{"formula": "Al₅BN₆", "sg": "R3", "xc": "PBEsol", "unit cell dimension a [Å]": 5.244, "unit-cell parameter c [Å]": 14.52, "mass density [g/cm³]": 3.310, "mean distance to the closest neighbouring atom [Å]": 1.760, "distance from aluminum to the closest atom in its first coordination shell [Å]": 1.828, "longest center-to-vertex distance in the Al coordination polyhedron [Å]": 1.941}
{"formula": "FeCo₂Ni₃", "sg": "C2/m", "case": "at 5 GPa", "xc": "PBEsol", "unit cell dimension a [Å]": 7.838, "length of lattice vector b [Å]": 3.420, "unit-cell parameter c [Å]": 4.915, "mass density [g/cm³]": 9.378, "mean distance to the closest neighbouring atom [Å]": 2.412, "distance from nickel to the closest atom in its first coordination shell [Å]": 2.417}
{"formula": "Zr₆NiZn", "sg": "Pm3̄", "xc": "PBEsol", "unit cell dimension a [Å]": 5.373, "mass density [g/cm³]": 7.187, "mean distance to the closest neighbouring atom [Å]": 2.736, "distance from zinc to the closest atom in its first coordination shell [Å]": 3.013, "longest center-to-vertex distance in the Zn coordination polyhedron [Å]": 3.013}
{"formula": "wurtzite CdS", "sg": "P6₃mc", "case": "+0.75% biaxial strain in the (0001) plane", "xc": "PBE", "unit cell dimension a [Å]": 4.235, "unit-cell parameter c [Å]": 6.794, "mass density [g/cm³]": 4.547, "mean distance to the closest neighbouring atom [Å]": 2.578, "distance from sulfur to the closest atom in its first coordination shell [Å]": 2.578, "longest center-to-vertex distance in the S coordination polyhedron [Å]": 2.580, "measured": "unstrained CdS (hexagonal, P63mc): density 4.82 g/cm³ (298 K); unstrained CdS (wurtzite, P63mc): a = 4.135, c = 6.749 Å (from (10-10) surface unit mesh, LEED intensity analysis)"}
{"formula": "TaSn₂S₃Se₃", "sg": "P3m1", "case": "at 0.5 GPa", "xc": "rev-vdW-DF2", "unit cell dimension a [Å]": 3.641, "unit-cell parameter c [Å]": 17.86, "mass density [g/cm³]": 6.085, "mean distance to the closest neighbouring atom [Å]": 2.611}
{"formula": "wurtzite AlP", "xc": "PBEsol", "unit cell dimension a [Å]": 3.862, "unit-cell parameter c [Å]": 6.340, "mass density [g/cm³]": 2.351, "mean distance to the closest neighbouring atom [Å]": 2.367, "distance from phosphorus to the closest atom in its first coordination shell [Å]": 2.367, "longest center-to-vertex distance in the P coordination polyhedron [Å]": 2.376, "measured": "AlP (cubic, F-43m): density 2.4 g/cm³ (300 K)"}
{"formula": "Sc₂AlGaO₆", "sg": "Cm", "case": "-1.2% biaxial strain in the (010) plane", "xc": "PBE", "unit cell dimension a [Å]": 11.81, "length of lattice vector b [Å]": 3.110, "unit-cell parameter c [Å]": 6.331, "mass density [g/cm³]": 4.217, "mean distance to the closest neighbouring atom [Å]": 1.932, "distance from gallium to the closest atom in its first coordination shell [Å]": 1.865}
{"formula": "Sr₃PdCrO₆", "sg": "C2/c", "xc": "PBE+U", "unit cell dimension a [Å]": 9.441, "length of lattice vector b [Å]": 9.796, "unit-cell parameter c [Å]": 6.793, "interaxial angle β in the conventional cell [deg]": 92.00}
{"formula": "In3Ga2Al2P7", "sg": "R3m", "case": "+1.2% biaxial strain in the (10-10) plane", "xc": "LDA", "unit cell dimension a [Å]": 3.942, "unit-cell parameter c [Å]": 68.85, "mass density [g/cm³]": 4.017, "mean distance to the closest neighbouring atom [Å]": 2.392, "distance from aluminum to the closest atom in its first coordination shell [Å]": 2.358, "longest center-to-vertex distance in the Al coordination polyhedron [Å]": 2.413}
{"formula": "Mn₂WO₆", "sg": "Cmce", "xc": "PBE+U", "unit cell dimension a [Å]": 5.435, "length of lattice vector b [Å]": 15.35, "unit-cell parameter c [Å]": 4.978}
{"formula": "MgSnN₂", "sg": "P3m1", "case": "at 16 GPa", "xc": "PBEsol", "unit cell dimension a [Å]": 3.317, "unit-cell parameter c [Å]": 5.311, "mass density [g/cm³]": 5.613, "mean distance to the closest neighbouring atom [Å]": 1.986, "distance from magnesium to the closest atom in its first coordination shell [Å]": 1.989, "longest center-to-vertex distance in the Mg coordination polyhedron [Å]": 2.033}
{"formula": "Pt₄S₃Se₃Te₂", "sg": "Pm", "case": "+1.5% uniaxial strain along [100]", "xc": "PBE+D3(BJ)", "unit cell dimension a [Å]": 4.939, "length of lattice vector b [Å]": 3.758, "unit-cell parameter c [Å]": 13.03, "mass density [g/cm³]": 9.395, "mean distance to the closest neighbouring atom [Å]": 2.489, "distance from tellurium to the closest atom in its first coordination shell [Å]": 2.636}
{"formula": "Ir3Co7", "sg": "P3m1", "case": "+0.5% biaxial strain in the (0001) plane", "xc": "PBEsol", "unit cell dimension a [Å]": 2.613, "unit-cell parameter c [Å]": 20.09, "mass density [g/cm³]": 13.83, "mean distance to the closest neighbouring atom [Å]": 2.477, "distance from cobalt to the closest atom in its first coordination shell [Å]": 2.421, "longest center-to-vertex distance in the Co coordination polyhedron [Å]": 2.613}
{"formula": "TaNbP2", "sg": "Imm2", "case": "Imm2 order with 50% unlike pairs", "xc": "PBE", "unit cell dimension a [Å]": 3.348, "length of lattice vector b [Å]": 3.335, "unit-cell parameter c [Å]": 34.25, "mass density [g/cm³]": 8.751, "mean distance to the closest neighbouring atom [Å]": 2.537}
{"formula": "TiNiSb", "sg": "F-43m", "xc": "PBEsol", "unit cell dimension a [Å]": 5.872, "mass density [g/cm³]": 7.489, "mean distance to the closest neighbouring atom [Å]": 2.543, "measured": "a = 5.872 Å (diffraction)"}
{"formula": "T′-La₂CuO₄", "sg": "I4/mmm", "case": "at 2 GPa", "xc": "PBE", "unit cell dimension a [Å]": 4.003, "unit-cell parameter c [Å]": 12.59, "mass density [g/cm³]": 6.670, "mean distance to the closest neighbouring atom [Å]": 2.214, "avg. NN distance at the Cu site (4 neighbors) [Å]": 2.002, "measured": "La2CuO4 (Cmce) at ambient pressure: density 7.03 g/cm³ (single crystal, annealed in N2); La2CuO4 (K2NiF4 type, I4/mmm) at ambient pressure: a = 3.77, c = 13.25 Å"}
{"formula": "tetragonal LaOF", "case": "-2.4% uniaxial strain along [110]", "xc": "PBEsol", "unit cell dimension a [Å]": 4.000, "unit-cell parameter c [Å]": 5.813, "mass density [g/cm³]": 6.212, "mean distance to the closest neighbouring atom [Å]": 2.439, "distance from fluorine to the closest atom in its first coordination shell [Å]": 2.590, "longest center-to-vertex distance in the F coordination polyhedron [Å]": 2.907, "measured": "unstrained LaOF (CaF2 type, Fm-3m): density 6 g/cm³ (X-ray density from lattice constants, X-ray diffraction); unstrained LaOF (tetragonal, P4/nmm): a = 4.091, c = 5.837 Å (powder, phase in 20% SrO/LaF3 catalyst, XRD)"}
{"formula": "RbCoAlF6", "sg": "Imma", "xc": "PBE+U", "unit cell dimension a [Å]": 7.146, "length of lattice vector b [Å]": 7.255, "unit-cell parameter c [Å]": 10.24}
{"formula": "SnGe₇Si₄", "sg": "P3m1", "xc": "PBEsol", "unit cell dimension a [Å]": 3.994, "unit-cell parameter c [Å]": 19.80, "mass density [g/cm³]": 4.489, "mean distance to the closest neighbouring atom [Å]": 2.434}
{"formula": "pyrite-type SnO2", "sg": "Pa-3", "xc": "PBE", "unit cell dimension a [Å]": 5.170, "mass density [g/cm³]": 7.243, "mean distance to the closest neighbouring atom [Å]": 2.111, "measured": "SnO2 (cassiterite, P42/mnm): density 6.95 g/cm³ (single crystal)"}
{"formula": "Zr3Ni3Sb4", "sg": "I-43d", "xc": "PBE", "unit cell dimension a [Å]": 9.124, "measured": "a = 9.062 Å (295 K, diffraction)"}
{"formula": "MnZn₄S₅", "sg": "P3m1", "case": "-2.4% biaxial strain in the (11-20) plane", "xc": "PBE", "unit cell dimension a [Å]": 3.824, "unit-cell parameter c [Å]": 31.01, "mass density [g/cm³]": 3.942, "mean distance to the closest neighbouring atom [Å]": 2.339, "distance from manganese to the closest atom in its first coordination shell [Å]": 2.376, "longest center-to-vertex distance in the Mn coordination polyhedron [Å]": 2.386}
{"formula": "Sn₂PI", "sg": "Pmc2₁", "xc": "rev-vdW-DF2", "unit cell dimension a [Å]": 4.084, "length of lattice vector b [Å]": 5.074, "unit-cell parameter c [Å]": 12.04, "mass density [g/cm³]": 5.261, "mean distance to the closest neighbouring atom [Å]": 2.734, "distance from tin to the closest atom in its first coordination shell [Å]": 2.538}
{"formula": "Ga₂AsCl", "sg": "Pmn2₁", "case": "+1% biaxial strain in the (001) plane", "xc": "PBEsol", "unit cell dimension a [Å]": 3.985, "length of lattice vector b [Å]": 5.765, "unit-cell parameter c [Å]": 9.150, "mass density [g/cm³]": 3.947, "mean distance to the closest neighbouring atom [Å]": 2.426, "distance from chlorine to the closest atom in its first coordination shell [Å]": 2.478}
{"formula": "ordered Sn₀.₅Ge₀.₅", "sg": "I4̄m2", "xc": "PBEsol", "unit cell dimension a [Å]": 5.451, "unit-cell parameter c [Å]": 3.043, "mass density [g/cm³]": 7.029, "mean distance to the closest neighbouring atom [Å]": 2.830}
{"formula": "ordered Mg₁.₅Cd₁.₅P₂", "sg": "P4̄2m", "xc": "PBEsol", "unit cell dimension a [Å]": 6.074, "unit-cell parameter c [Å]": 6.002, "mass density [g/cm³]": 4.005, "mean distance to the closest neighbouring atom [Å]": 2.602}
{"formula": "IrNi₅Cu₂Al₈", "sg": "Cmmm", "case": "-1% biaxial strain in the (001) plane", "xc": "PBEsol", "unit cell dimension a [Å]": 5.769, "length of lattice vector b [Å]": 8.131, "unit-cell parameter c [Å]": 8.257, "mass density [g/cm³]": 7.105, "mean distance to the closest neighbouring atom [Å]": 2.483, "distance from copper to the closest atom in its first coordination shell [Å]": 2.492}
{"formula": "W₂SO₉", "sg": "Cmmm", "case": "at 1.5 GPa", "xc": "PBE", "unit cell dimension a [Å]": 7.265, "length of lattice vector b [Å]": 11.68, "unit-cell parameter c [Å]": 3.760, "mass density [g/cm³]": 5.661, "mean distance to the closest neighbouring atom [Å]": 1.775, "distance from oxygen to the closest atom in its first coordination shell [Å]": 1.614}
{"formula": "NaAgTa₂O₆", "sg": "R3", "case": "at 2 GPa", "xc": "PBEsol", "unit cell dimension a [Å]": 5.477, "unit-cell parameter c [Å]": 13.65, "mass density [g/cm³]": 8.271, "mean distance to the closest neighbouring atom [Å]": 2.057}
{"formula": "MgGe₂SiO₅", "sg": "P3m1", "case": "at 0.5 GPa", "xc": "rVV10", "unit cell dimension a [Å]": 3.009, "unit-cell parameter c [Å]": 15.20, "mass density [g/cm³]": 3.869, "mean distance to the closest neighbouring atom [Å]": 1.936, "avg. NN distance at the Si site (6 neighbors) [Å]": 1.927}
{"formula": "K₃Mn₂ZnF₉", "sg": "P4/mmm", "xc": "PBE+U", "unit cell dimension a [Å]": 4.228, "unit-cell parameter c [Å]": 12.63}
{"formula": "TiMo₃N₄", "sg": "P3̄m1", "case": "-1% biaxial strain in the (0001) plane", "xc": "LDA", "unit cell dimension a [Å]": 2.783, "unit-cell parameter c [Å]": 11.15, "mass density [g/cm³]": 8.696, "mean distance to the closest neighbouring atom [Å]": 2.115, "distance from titanium to the closest atom in its first coordination shell [Å]": 2.135, "longest center-to-vertex distance in the Ti coordination polyhedron [Å]": 2.135}